Calculated properties

When SnSiGe2 [P3m1] is calculated with revTPSS, the near-Fermi-level density of states (DOS, window half-width ≈ 0.4 eV) is 0.120 states/eV per atom.
We ran DFT-r2SCAN on a (110)-oriented surface of tetragonal IrRh₂Pt [P4/mmm, No. 123] (7.6 Å film) and found that its work function is 5.41 eV.
We ran DFT-PBEsol on the Sc_{Sr} defect in scheelite-type SrMoO₄ [I4₁/a, No. 88] (1 in 4) (remark: doubtful) and found that its total magnetic moment per cell is 0.415 μ_B and its largest single-site spin moment (m_max) is 0.105 μ_B.
When a neutral Au vacancy (site 1 of 3) in Ba2Au4Zn3Ga [P-4m2] (30-atom cell) is calculated with DFT-r2SCAN, the mean radial displacement of the defect's first coordination shell (positive outward) is 0.030 Å and the largest atomic shift in the host crystal is 0.106 Å.
We ran DFT-PBEsol on the Bi_{Pb} defect (site 2 of 7) in monoclinic Pb₇Se₃Te₄ [Cm, No. 8] (1 in 21) (remark: doubtful: the cells may differ in a second way, such as a distortion that only some of them made, so their differences needn't come from the stated change) and found that its theoretical largest gap near E_F is 0.302 eV.
When a (110)-oriented surface of monoclinic Ag₄CuAl₃ [P2/m, No. 10] (4.9 Å film) is calculated with N12, the work function is 4.16 eV.
When the W_{Mo} defect (next to 4 S and 2 Te) in a sheet of Mo₂S₃Te (1 in 12) is calculated with DFT-r2SCAN (remark: doubtful), the E_vac − E_VBM is 6.14 eV.
When triclinic Hg₂Zn₅Se₂Te₅ [P1, No. 1] is calculated with DFT-HSE06, the theoretical largest gap near E_F is 1.138 eV and the theoretical HOMO-LUMO energy gap ΔE_HL is 1.138 eV.
When Fe substituting for Pt in PtAuCu6 [P4/mmm] (1 in 4) is calculated with r2SCAN+rVV10, the total magnetic moment per cell is 2.822 μ_B and the largest single-site spin moment (m_max) is 3.034 μ_B.
When the Ti_{Nb} defect (next to 8 Nb) in tetragonal Nb₃Rh [P4/mmm, No. 123] (1 in 24) is calculated with DFT-r2SCAN, the substitutional energy is 0.07 eV.
When the Pt_{Zr} defect in m-ZrO₂ (1 in 8) is calculated with DFT (LDA), the theoretical largest gap near E_F is 2.124 eV and the theoretical HOMO-LUMO energy gap ΔE_HL is 2.124 eV. Experimentally, undoped ZrO2 (P21/c) has a band gap of 5.5 eV.
We ran DFT-HSE06 on monoclinic ZrTaW₂C₄ [P2₁/m, No. 11] (remark: doubtful: it includes the strain energy of another functional's geometry) and found that its formation energy per atom is -0.36 eV/atom.
When the (001) surface of K2IrO4 [C2/m] (5.8 Å film) is calculated with DFT-HSE06, the net magnetic moment μ is 0.14 μ_B/atom.
We ran HISS on a (010)-oriented surface of monoclinic TiWNi₂Si₂ [P2₁/m, No. 11] (5.4 Å film) and found that its theoretical band gap E_g is 0.00 eV.
When rhombohedral KNaSrCaBr₆ [R3, No. 146] is calculated with DFT-PBEsol, the transverse sound velocity v_t of the polycrystalline aggregate is 1.459 km s⁻¹ and the Debye temperature from elastic constants is 150.7 K.
When triclinic Au₅In₆Sb₄ [P1, No. 1] is calculated with optPBE-vdW, the near-Fermi-level density of states (DOS, window half-width ≈ 0.4 eV) is 0.396 states/eV per atom.